Simulation summary

Cd(IO3)2 [P21] / DFT (r2SCAN) (remark: without LO-TO splitting) / highest optical phonon frequency at Γ: 823 cm⁻¹ [experiment: Cd(IO3)2 (P212121): highest zone-centre phonon 813 cm⁻¹ (powder, 35 K, infrared absorbance)]